Simulation summary

Q: What does r2SCAN give for Ba3MgMn6Cu2As6Te2 (P3m1)?
A: The total magnetic moment per atom is 0.00 Bohr magnetons per atom.

Q: What does r2SCAN give for Ba2MnAlN3 (C2/c)?
A: The mass density is 5.09 g/cm³, the E_compound − E_competing phases is 51 meV per atom and the E_coh per atom is 4.57 eV per atom.

Task: estimate the r2SCAN+rVV10 result for InBS3 (Cm).
Answer: mass density 3.28 g/cm³, E_compound − E_competing phases 78 meV per atom and E_coh per atom 4.18 eV per atom

Task: estimate the r2SCAN+U+rVV10 result for Cu3FeGaRh3O9 (P3m1).
Answer: Young's modulus (Y) 137 GPa

Task: estimate the the RPA on the spins' coupling (on r2SCAN+U's orbitals) result for RbNaLiMn3P3 (P4mm).
Answer: RPA ferromagnetic stabilization energy -438 meV per magnetic atom

Q: What does r2SCAN give for the (130) surface of Ba3Mg2In3 (Cmcm)?
A: The work function is 2.71 eV.

Task: estimate the r2SCAN+rVV10 result for LaRhCuZn (Pmma).
Answer: mass density 8.63 g/cm³, E_compound − E_competing phases 122 meV per atom, E_coh per atom 4.37 eV per atom and total DOS at the Fermi energy 0.61 per eV per atom

Q: What does r2SCAN give for CaCuGe3 (Cmmm)?
A: The mass density is 5.57 g/cm³, the E_coh per atom is 3.83 eV per atom and the total DOS at the Fermi energy is 0.28 per eV per atom.

Q: What does r2SCAN give for BaRhO3 (Pnma)?
A: The calculated Eg is 0.00 eV.

Task: estimate the r2SCAN+rVV10 result for NaBiTc2O6 (Pmn21).
Answer: mass density 7.46 g/cm³, E_compound − E_competing phases 8 meV per atom and E_coh per atom 5.08 eV per atom

Q: What does the learned potential PET-MAD, at its own relaxed structure and not DFT's give for Y2TaTe5 (P-1)?
A: The volume after relaxation with a machine learning potential is 33.42 A^3/atom, the formation energy from a machine learning potential at its own optimized geometries is -1.145 eV per atom and the ML-potential decomposition energy (negative if stable, all structures relaxed with the same potential) is 92 meV per atom.

Task: estimate the r2SCAN result for CdGa4O4 (P2_1/c).
Answer: calculated Eg 1.39 eV

Q: What does r2SCAN+rVV10 give for Gd2SnO5 (P2_1/c)?
A: The mass density is 8.39 g/cm³, the E_compound − E_competing phases is 60 meV per atom and the E_coh per atom is 6.38 eV per atom.

Q: What does r2SCAN give for Co2Ni6Cu2H5 (P-3m1)?
A: The total DOS at the Fermi energy is 0.512 per eV per atom.

Q: What does r2SCAN give for SrHf2CoP4 (C2/m)?
A: The total magnetic moment per atom is 0.00 Bohr magnetons per atom.

Task: estimate the r2SCAN result for TiGaSn (P1).
Answer: total magnetic moment per atom 0.00 Bohr magnetons per atom

Task: estimate the HSE06 result for ZnO (P6_3/mmc).
Answer: calculated Eg 1.67 eV
When ZnO (wurtzite, P63mc) is measured, the band gap is 3.37 eV (bulk).

Q: What does r2SCAN give for the (111) surface of Hf3WN6 (Ia-3)?
A: The ionization potential is 5.38 eV.

Task: estimate the HSE06 result for NaScTe2 (P-3m1).
Answer: calculated minimum direct energy gap 2.08 eV and calculated electronic band gap Eg with SOC included 1.09 eV
Experimentally, NaScTe2 (R-3m) has a band gap of 1.2 eV (powder, optical absorption).

Task: estimate the r2SCAN result for V5GaSb2 (I4/mcm).
Answer: total magnetic moment per atom 0.00 Bohr magnetons per atom

Task: estimate the r2SCAN+U result for Cr2TcO6 (P42/mnm).
Answer: total magnetic moment per atom 0.78 Bohr magnetons per atom

Task: estimate the r2SCAN result for BaYZrPdAu (C2/m).
Answer: mass density 7.89 g/cm³, E_compound − E_competing phases 296 meV per atom, E_coh per atom 4.27 eV per atom and total DOS at the Fermi energy 0.74 per eV per atom

Task: estimate the HSE06 result for CsRuO2 (Cmcm).
Answer: calculated minimum direct energy gap 3.09 eV

Q: What does r2SCAN give for YGa3Ge (P-1)?
A: The cell volume per atom is 19.7 A^3/atom.

Task: estimate the r2SCAN result for PdSb2O6 (P-31m).
Answer: mass density 6.69 g/cm³ and E_coh per atom 4.13 eV per atom

Q: What does r2SCAN give for Ga2TaO5 (I4/m)?
A: The mass density is 6.82 g/cm³, the E_compound − E_competing phases is 134 meV per atom and the E_coh per atom is 5.80 eV per atom.

Task: estimate the r2SCAN result for AlV6N7 (R-3m).
Answer: formation energy from the elements -1.32 eV per atom

Q: What does RPBE give for Cu8Si (Fm-3m) (compare: mixture)?
A: The V_RPBE is 12.51 A^3/atom and the RPBE enthalpy of formation ΔHf at 0 K is -0.011 eV per atom.

Q: What does HSE06 give for LaTaON2 (Imma)?
A: The calculated Eg is 1.36 eV.
In experiments on LaTaON2 (perovskite), the optical gap is 2.0 eV (powder, from absorption onset wavelength, diffuse reflectance).

Task: estimate the r2SCAN+U result for ZnNi2O4 (I41/amd) (remark: the magnetic order is undecided).
Answer: highest magnetic moment on any atom 0.99 μB, μ_0M_s 0.34 T and energy advantage of parallel spin alignment over the best alternative arrangement 2 meV per magnetic atom

Task: estimate the r2SCAN result for Ti3C (P42/mnm) (remark: the magnetic order is undecided).
Answer: total magnetic moment per atom 0.16 Bohr magnetons per atom

Task: estimate the HSE06 result for NaInS2 (R-3m).
Answer: cell volume per atom 21.0 A^3/atom
In experiments on NaInS2 (R-3m), the volume is 20.76 Å³/atom (diffraction).